With vdW-DF-C09, we obtain for orthorhombic VWN2 in Imm2 a N(E) within ~0.2 eV of EF of 0.503 states/eV per atom and an average Fermi velocity of 4.027 10⁵ m/s.
Calculations on the (110) surface of AgPb in Pm-3m (12.9 Å film) with DFT (r2SCAN) (remark: doubtful: it includes the strain energy of another functional's geometry) yield an E_surf of 0.48 J/m^2.
With DFT (PBE), we obtain for orthorhombic ordered Cd0.5Zn0.5S0.5Se0.5 in Pmm2 a calculated largest energy gap near the Fermi level of 0.835 eV and a calculated energy gap between occupied and unoccupied states of 0.835 eV. In experiments on Cd0.5Zn0.5S0.5Se0.5 (wurtzite, P63mc), the band gap is 2.45 eV (film, 300 K, optical transmission).
With SCAN, we obtain for the (10-10) surface of wurtzite boron monophosphide (11.0 Å slab) (remark: doubtful: it includes the strain energy of another functional's geometry) an E_surf of 1.63 J/m^2.
Calculations on the (100) surface of Mg5Se2Te3 in C2/m (13.7 Å film) with DFT (PBE) yield a CBM depth below vacuum of 3.98 eV.
With DFT (PBEsol), we obtain for rhombohedral TiHfCN in R-3m a unit-cell parameter a of 3.129 angstrom and a c of 30.44 angstrom.
With DFT (PBEsol), we obtain for the (0 1 0) surface of monoclinic ordered In0.4Ga0.2Al0.4As in Cm (4.1 Å slab) an E_surf of 0.55 J/m^2.
Calculations on tetragonal GaVSe4 in I-4 with PET-MAD-S 1.6 (machine-learned potential) yield a bulk modulus B of 18 GPa.
Calculations on the (11-20) surface of rhombohedral NaCrSe2 in R-3m (3.7 Å slab) with DFT-LDA yield a workfunction of 4.19 eV.
With revPBE, we obtain for a neutral interstitial O atom (O(i)) in monoclinic Sn3Si4 in Cm (supercell of 42 atoms, under silicon-rich conditions) (remark: doubtful: it includes the strain energy of another functional's geometry) an energy of formation of -3.09 eV.
Calculations on a neutral vacant N site (Vac(N)) (next to 4 Al and 2 Sc) in tetragonal ordered Sc0.5Al0.5N in P4/mmm (relative to the pure elements, supercell of 64 atoms) with DFT (PBEsol) yield an energy of formation of 3.43 eV.
With hybrid DFT (HSE06), we obtain for the (1 1 0) surface of cubic Cu4OS in P-43m (9.6 Å slab) (remark: doubtful: the step to a band edge, which was taken from another method's bands, may not hold here) a calculated minimum direct band gap of 0.900 eV.
With PET-MAD-S 1.6 (machine-learned potential), we obtain for the (1 1 1) surface of cubic Cs2GeCl6 (caesium hexachlorogermanate) in Fm-3m (22.8 Å slab) an E_surf of 0.10 J/m^2.
Calculations on a two-dimensional structure of 2H-tantalum disulphide in P6_3/mmc (3-layer) with PBE+D3(BJ) yield an average nearest-neighbor distance of 2.468 angstrom, a separation of the outermost nuclei along the surface normal of 15.19 angstrom and a mean interlayer distance of 6.022 angstrom.
Calculations on Si incorporated on the Ge sublattice (Si(Ge)) (next to 4 Ge) in rhombohedral ordered Sn0.25Ge0.75 in R3m (+0.5% equibiaxial strain in (0001) ∥ cubic {111}, replacing 1 in every 21) with PET-OMat-S (machine-learned potential) yield a substitution energy E_sub of 0.14 eV.
With optB86b-vdW, we obtain for the (1 0 0) surface of monoclinic Zr6CN5 in C2/m (9.8 Å slab) (remark: doubtful: it includes the strain energy of another functional's geometry) an E_surf of 2.85 J/m^2.
With PBEsol0, we obtain for Fe incorporated on the Mg sublattice (Fe(Mg)) (site 2 of 2) in tetragonal ordered Mg0.75Cd0.25O in P4/mmm (1-in-12 doping, with -2% equibiaxial strain parallel to (001)) (remark: doubtful) a calculated largest energy gap near the Fermi level of 2.749 eV.
With DFT (PBEsol), we obtain for tetragonal BaIr2P2 in I4/mmm a heat of formation of -0.90 eV atom⁻¹.
With PBEsol+D3(BJ), we obtain for monoclinic ordered KCl0.8I0.2 in C2/m a calculated largest energy gap near the Fermi level of 3.488 eV and a calculated energy gap between occupied and unoccupied states of 3.488 eV.
With rev-vdW-DF2, we obtain for orthorhombic CrGaS2Br2 in Pmm2 an atomic volume of 22.7 A^3/atom.
Calculations on the (0 1 0) surface of orthorhombic TaWSi4 in Cmmm (15.9 Å slab) with DFT (r2SCAN) yield a workfunction of 4.28 eV.
With r2SCAN+D3(BJ), we obtain for a neutral vacant N site (Vac(N)) in sinoite (disilicon dinitride oxide) (relative to the pure elements, supercell of 30 atoms) (remark: doubtful: it includes the strain energy of another functional's geometry) an energy of formation of 6.14 eV.
Calculations on the (0 0 1) surface of monoclinic ZrNF (zirconium nitride fluoride) in P2_1/c (5.3 Å slab) with DFT (PBEsol) yield an average nearest-neighbor distance of 2.006 angstrom, a vertical distance between the film's topmost and bottommost nuclei of 4.649 angstrom and a shortest nearest-neighbor distance of 1.868 angstrom.
With PBEsol+D3, we obtain for the (0 1 0) surface of monoclinic GeSi2N4 in P2_1/m (5.9 Å slab) (remark: doubtful: it includes the strain energy of another functional's geometry) an E_surf of 2.78 J/m^2.